{"compound": "copper(II) fluoride (CuF₂)", "space_group": "Pbca, No. 61", "system": "-1% uniaxial strain along [100]", "method": "r2SCAN+D3(BJ)", "distance from fluorine to the furthest atom in its first coordination sphere [angstrom]": 1.903, "strain averaged over the two transverse directions [%]": 0.447}
{"compound": "CdPTe3", "space_group": "R-3", "method": "rev-vdW-DF2", "CBM effective mass [m_e]": 0.15}
{"compound": "ordered Sc₀.₅Al₀.₅N", "space_group": "P4/mmm, No. 123", "system": "at 6 GPa", "method": "GW (G0W0 from PBE)", "calculated Eg [eV]": 1.69}
{"compound": "CNNbV", "space_group": "P3m1, No. 156", "system": "+3% biaxial strain in the (11-20) plane", "method": "PET-OMat-S (machine-learned potential)", "cell volume per atom [Å^3/atom]": 10.4}
{"compound": "Ta2NbN3", "space_group": "Pmm2", "method": "DFT-PBE", "remark": "doubtful: it includes the strain energy of another functional's geometry", "heat of formation [eV/atom]": -1.26}
{"compound": "Li2SbNbO6", "space_group": "R-3", "system": "-2% uniaxial strain along [11-20]", "method": "DFT-r2SCAN", "remark": "doubtful: it includes the strain energy of another functional's geometry", "E_strained − E_unstrained [meV atom⁻¹]": 2.931}
{"compound": "Ag₂Li₄Mn₂O₇", "space_group": "C2, No. 5", "method": "PBE+U", "a [angstrom]": 10.33, "length of lattice vector b [angstrom]": 6.160, "c lattice constant [angstrom]": 5.312, "∠(a, c) of the conventional cell [deg]": 109.1}
{"compound": "Na4Au2CSe", "space_group": "Amm2", "method": "DFT-PBEsol", "cell volume per atom [Å^3/atom]": 20.2}
{"compound": "LiNbSe₃", "space_group": "C2/m, No. 12", "method": "DFT-r2SCAN", "cell volume per atom [Å^3/atom]": 22.7}
{"compound": "OsTeSe", "space_group": "Pmn21", "method": "DFT-r2SCAN", "bulk modulus [GPa]": 140}
{"compound": "Heusler FeRu₂Sn", "system": "+1.2% biaxial strain in the (001) plane", "lab value": "unstrained FeRu2Sn (Heusler, Fm-3m): saturation moment per atom = 0.825 μB (77 K, in a field of 7 kOe)", "method": "DFT-PBEsol", "net magnetization [μB/atom]": 1.03}
{"compound": "ReSSe", "space_group": "P6̄m2, No. 187", "system": "on the lattice of WSSe", "method": "PBE+D3(BJ)", "net magnetization [μB/atom]": 0.07}
{"compound": "ScInB2O6", "space_group": "R-3", "system": "-1.2% uniaxial strain along [1-100]", "method": "DFT-PBEsol", "calculated Eg [eV]": 4.08}
{"compound": "Ti2MoCN2", "space_group": "Imm2", "method": "DFT-PBEsol", "crystallographic density Dx [g/cm3]": 6.649, "average nearest-neighbour interatomic distance [angstrom]": 2.097, "a [angstrom]": 3.007, "length of lattice vector b [angstrom]": 4.243, "c lattice constant [angstrom]": 9.071, "⟨dNN⟩ (Mo site, 6-fold coordination) [angstrom]": 2.157}
{"compound": "CuIrNi₂", "space_group": "I4/mmm, No. 139", "method": "MACE-MPA-0 (machine-learned potential)", "cell volume per atom [Å^3/atom]": 12.2}
{"compound": "osmium disulfide (OsS₂)", "space_group": "Pnnm, No. 58", "lab value": "OsS2 (Pa-3): volume = 14.79 Å³/atom (diffraction)", "method": "DFT-PBEsol", "cell volume per atom [Å^3/atom]": 15.3}
{"compound": "AuBO2", "space_group": "R-3m", "method": "DFT-HSE06", "calculated Eg [eV]": 0.00}
{"compound": "NbSSe", "system": "atomically thin sheet, on the lattice of MoSSe", "method": "DFT-PBE", "near-Fermi-level density of states (DOS, window half-width ≈ 0.2 eV) [states/eV per atom]": 0.908}
{"compound": "CGe₄Sn₅", "space_group": "R3m, No. 160", "method": "SevenNet-l3i5 (machine-learned potential)", "minimum optical phonon frequency ω_min at the Γ point (imaginary modes negative) [cm⁻¹]": 26.18}
{"compound": "orthorhombic Ba2SiO4", "space_group": "Pnma", "lab value": "volume = 15.84 Å³/atom (diffraction)", "method": "r2SCAN+D3(BJ)", "cell volume per atom [Å^3/atom]": 15.8}
{"compound": "In2PBi", "space_group": "R3m", "method": "DFT-PBE", "near-Fermi-level density of states (DOS, window half-width ≈ 0.2 eV) [states/eV per atom]": 0.187, "⟨vF⟩ [10⁵ m/s]": 3.761}
{"compound": "HfNiSi₂", "space_group": "Pmm2, No. 25", "method": "AM05", "near-Fermi-level density of states (DOS, window half-width ≈ 0.4 eV) [states/eV per atom]": 0.411}
{"compound": "AgIn₆Ni₃", "space_group": "P3m1, No. 156", "system": "-3.6% biaxial strain in the (11-20) plane", "method": "DFT-PBEsol", "cell volume per atom [Å^3/atom]": 17.6}
{"compound": "Ag₇As₄Mn", "space_group": "P4̄2m, No. 111", "method": "DFT-PBEsol", "remark": "doubtful: it includes the strain energy of another functional's geometry", "heat of formation [eV/atom]": 0.20}
{"compound": "ordered Sn₀.₈₇₅Ge₀.₁₂₅", "space_group": "P4̄3m, No. 215", "system": "-1.5% biaxial strain in the (110) plane", "method": "DFT-PBE", "cell volume per atom [Å^3/atom]": 34.4}
{"compound": "As₂Ge₃P₄Si₃", "system": "atomically thin sheet, +4% biaxial strain in its plane", "method": "r2SCAN+D3(BJ)", "calculated Eg [eV]": 1.67}
{"compound": "GeO₇SnY₂", "space_group": "Cm, No. 8", "method": "MACE-MPA-0 (machine-learned potential)", "minimum optical phonon frequency ω_min at the Γ point (imaginary modes negative) [cm⁻¹]": 80.58}
{"compound": "CuPt-ordered InAs₀.₅Sb₀.₅", "system": "+1.5% biaxial strain in the (10-10) plane", "method": "CHGNet 0.3.0 (machine-learned potential)", "E_strained − E_unstrained [meV atom⁻¹]": 0.074, "⟨σ∥⟩ (tension positive) [GPa]": 0.057}
{"compound": "ordered Sn₀.₇₅Si₀.₂₅O₂", "space_group": "R3̄, No. 148", "method": "DFT-PBE", "heat of formation [eV/atom]": -1.55}
{"compound": "CrB-type CaSi", "space_group": "Cmcm", "method": "revPBE", "remark": "doubtful", "⟨vF⟩ [10⁵ m/s]": 3.493}
{"compound": "CFe₆Ga₂", "space_group": "P4/mmm, No. 123", "system": "-2.4% biaxial strain in the (100) plane", "method": "DFT-PBEsol", "net magnetization [μB/atom]": 1.11}
{"compound": "zinc-blende ZnS", "lab value": "highest zone-centre phonon = 277 cm⁻¹ (Raman scattering at room temperature)", "method": "Stillinger-Weber (force field)", "remark": "without LO-TO splitting", "maximum zone-center phonon frequency (no LO-TO splitting) [cm⁻¹]": 473}